DFT results

CdCo7B16O32 (space group C2) by r2SCAN+U -> volume 8 Å³/atom
W18MnZn17N36 (space group P-3m1), (10-11)-oriented surface by r²SCAN (remark: may be polar) -> surface energy 2.2 J/m2
NiAs-type SnCu (space group P6_3/mmc), (11-22)-oriented surface by r²SCAN (remark: on (11−22), N next to Sn, H to Cu) -> barrier to splitting adsorbed NH3 in r2SCAN 1.72 eV, barrier to splitting gaseous NH3 in r2SCAN 1.05 eV, energy of NH3's fragments side by side in r2SCAN 0.56 eV, transition-state energy for splitting NH3 in r2SCAN 1.052 eV
TcMg2Sc3 (space group Cmmm) by r2SCAN+rVV10 -> net magnetic moment 0.0 μB/atom
GaNi3Nb2 (space group P6_3/mmc), (11-20)-oriented surface by r²SCAN -> work function 4.5 eV
IrTi (space group P4/mmm) by r²SCAN -> volume 15 Å³/atom; vs expt.: volume 15.21 Å³/atom (diffraction)
SnSe3 (space group Cmcm) by rev-vdW-DF2 -> density 6.04 g/cm³, energy above competing phases 92 meV/atom, states at Fermi level 0.54 per eV per atom
Hf2CP (space group P6_3/mmc) by r²SCAN -> density 10.95 g/cm³, energy above competing phases 25 meV/atom, cohesive energy 7.17 eV/atom, states at Fermi level 0.37 per eV per atom